First-principles data

As measured, NiSi (Pnma) has a volume of 12.09 Å³/atom (diffraction).
Task: estimate the vdW-DF2 result for nickel monosilicide (space group P6_3/mmc) (started as NiAs type).
Answer: volume 14.0 Å³ per atom

Q: What does LDA give for strontium hafnium selenide (space group Pm-3m)?
A: The volume is 26.3 Å³ per atom.

Task: estimate the PBEsol result for CeCuBi (space group F-43m) (remark: doubtful).
Answer: volume 24.1 Å³ per atom

In the lab, BaTiO3 (P4mm) shows a volume of 12.86 Å³/atom (diffraction).
Q: What does PBE give for tetragonal BaTiO3 (space group P4mm)?
A: The volume is 13.4 Å³ per atom.

Task: estimate the MACE-MPA-0 (machine-learned potential) result for D022 TiAl3 (space group I4/mmm).
Answer: volume 15.6 Å³ per atom

Q: What does MEAM (force field) give for FeCo4 (space group C2/m)?
A: The volume is 11.3 Å³ per atom.

Task: estimate the GFN1-xTB (tight binding) result for Al4PAs3 (space group Pmm2).
Answer: volume 21.5 Å³ per atom

Q: What does PBE give for NaMgHBr2 (space group Pmmm) (at 1.5 GPa)?
A: The volume is 21.1 Å³ per atom.

Task: estimate the LDA result for AlB3N4 (space group Imm2).
Answer: volume 10.0 Å³ per atom

Q: What does PBEsol give for Mg2CdZn5Se8 (space group R3m) (-2% biaxial strain in the (0001) plane)?
A: The volume is 23.9 Å³ per atom.

Q: What does LDA give for GeSi3 (space group R3m) (+0.75% biaxial strain in the (0001) plane)?
A: The volume is 20.3 Å³ per atom.

Task: estimate the MACE-MPA-0 (machine-learned potential) result for In3Na5O4 (space group Cmmm).
Answer: volume 17.5 Å³ per atom

Q: What does MACE-MPA-0 (machine-learned potential) give for GaBN2 (space group P3m1)?
A: The volume is 8.7 Å³ per atom.

Task: estimate the PET-OMat-S (machine-learned potential) result for RuIrCo (space group P3m1) (-1% uniaxial strain along [11-20]).
Answer: volume 13.1 Å³ per atom

Q: What does PBEsol give for InGa3Sb4 (space group P3m1) (+3% biaxial strain in the (0001) plane)?
A: The volume is 31.5 Å³ per atom.

Q: What does PBE give for CoPtNi2Al4 (space group I4/mmm) (-0.5% biaxial strain in the (001) plane)?
A: The volume is 12.7 Å³ per atom.